Calculated properties

Ag3In (P-6m2), (11-20) surface, 7.7 Å film by revPBE (remark: doubtful) => DOS near EF (about ±0.2 eV) 0.303 states/eV per atom
BeGeAs2 (R3m), (11-20) surface, 5.7 Å film by revPBE (remark: doubtful) => DOS near EF (about ±0.2 eV) 0.268 states/eV per atom
alpha-cobalt (P6₃/mmc, No. 194) by WC => DOS near EF (about ±0.2 eV) 0.849 states/eV per atom, spin polarization near the Fermi level -60.39 %, largest local magnetic moment (spin contribution) 1.611 Bohr magnetons; vs experiment: ordered moment = 1.71 μB (powder, for Co)
NiCuZn₂ (Pmmm, No. 47), (110) facet, d_slab = 6.3 Å by r2SCAN => DOS near EF (about ±0.2 eV) 0.430 states/eV per atom
Re₂Cr (P3̄m1, No. 164), (0001) facet, d_slab = 13.1 Å by PBE (remark: doubtful) => DOS near EF (about ±0.2 eV) 1.049 states/eV per atom
RhGe (Pnma) by r2SCAN => DOS near EF (about ±0.2 eV) 0.479 states/eV per atom
2H-elemental silver by PW91 => DOS near EF (about ±0.2 eV) 0.286 states/eV per atom
LaSb₂ (lanthanum diantimonide) (Cmce, No. 64), (110) facet, d_slab = 6.7 Å by PBE => DOS near EF (about ±0.2 eV) 0.384 states/eV per atom
Cu₂NiSn (Cmcm, No. 63), (001) facet, d_slab = 8.7 Å by AM05 (remark: doubtful) => DOS near EF (about ±0.2 eV) 0.449 states/eV per atom
ZrTiSi₄ (Amm2, No. 38), (010) facet, d_slab = 7.2 Å by optB88-vdW => DOS near EF (about ±0.2 eV) 0.656 states/eV per atom
MoNiSi, (110) slab, about 10 Å thick, orientation given in the ordered crystal's axes, with chromium in place of the outermost molybdenum by PBE => DOS near EF (about ±0.2 eV) 1.022 states/eV per atom, spin polarization near the Fermi level 42.51 %, largest local magnetic moment (spin contribution) 3.279 Bohr magnetons
CoNiI₄ (C2/m, No. 12), free-standing 2D crystal, 1 layer thick by rev-vdW-DF2 => DOS near EF (about ±0.2 eV) 0.625 states/eV per atom, spin polarization near the Fermi level 40.23 %, largest local magnetic moment (spin contribution) 1.145 Bohr magnetons
CrB (chromium monoboride), (001) slab, thickness of about 7 Å, with substitution of the outermost Cr by V by PBEsol => DOS near EF (about ±0.2 eV) 0.797 states/eV per atom
ZrTiSi2 (P21/m), (100) surface, 5.1 Å film by PBE => DOS near EF (about ±0.2 eV) 0.664 states/eV per atom
PtPdSi (C2/m) by PBEsol => DOS near EF (about ±0.2 eV) 0.313 states/eV per atom
ScSbSTe₂ (R3m, No. 160) by LDA (remark: doubtful) => DOS near EF (about ±0.2 eV) 0.022 states/eV per atom
RuB₂ (ruthenium diboride) (Pmmn, No. 59), (100) facet, d_slab = 7.1 Å by PW91 => DOS near EF (about ±0.2 eV) 0.288 states/eV per atom
InCu2Sb (P-6m2), (11-20) surface, 10.5 Å film by AM05 => DOS near EF (about ±0.2 eV) 0.410 states/eV per atom
NiCu₅ (C2/m, No. 12), (110) facet, d_slab = 9.8 Å by LDA => DOS near EF (about ±0.2 eV) 0.379 states/eV per atom
AuCuSb₂ (P3̄m1, No. 164), (101̄0) facet, d_slab = 3.7 Å by r2SCAN => DOS near EF (about ±0.2 eV) 0.230 states/eV per atom
MnP-type PdSi (Pnma), (001) surface, 6.2 Å film by PBE => DOS near EF (about ±0.2 eV) 0.470 states/eV per atom
CoFe (P6̄m2, No. 187), (112̄0) facet, d_slab = 8.6 Å by PBEsol (remark: doubtful) => DOS near EF (about ±0.2 eV) 2.428 states/eV per atom
HfTa₂C₃ (P3̄m1, No. 164), (101̄0) facet, d_slab = 5.5 Å by PBE => DOS near EF (about ±0.2 eV) 0.540 states/eV per atom
Ni₂PAs (C2/m, No. 12), (010) facet, d_slab = 5.2 Å by r2SCAN => DOS near EF (about ±0.2 eV) 0.617 states/eV per atom
RuIr (P6̄m2, No. 187), (112̄0) facet, d_slab = 5.5 Å by PBEsol => DOS near EF (about ±0.2 eV) 1.622 states/eV per atom
NiO (nickel monoxide) (Fm3̄m, No. 225), (001) facet, d_slab = 6.1 Å by PBE (remark: not the ground state) => DOS near EF (about ±0.2 eV) 0.805 states/eV per atom, spin polarization near the Fermi level -34.97 %, largest local magnetic moment (spin contribution) 1.142 Bohr magnetons
Ag₃Sn (Pmmn, No. 59), (100) facet, d_slab = 4.8 Å by PBE => DOS near EF (about ±0.2 eV) 0.467 states/eV per atom
Si₂SnGe (P4/mmm, No. 123), (110) facet, d_slab = 5.4 Å by r2SCAN (remark: doubtful) => DOS near EF (about ±0.2 eV) 0.341 states/eV per atom
Sn (tin), (110) slab, thickness of about 10 Å, with substitution of the outermost Sn by Ge by PBE => DOS near EF (about ±0.2 eV) 0.633 states/eV per atom
Ta₂C (tantalum hemicarbide), (101̄0) slab, roughly 8 angstroms thick by PBEsol => DOS near EF (about ±0.2 eV) 0.860 states/eV per atom
HfPtSe₂Te₂ (Pm, No. 6) by LDA => DOS near EF (about ±0.2 eV) 0.259 states/eV per atom
EuGe2-type calcium disilicide by LDA => DOS near EF (about ±0.2 eV) 0.182 states/eV per atom, average electron speed at the Fermi level 6.521 10⁵ m/s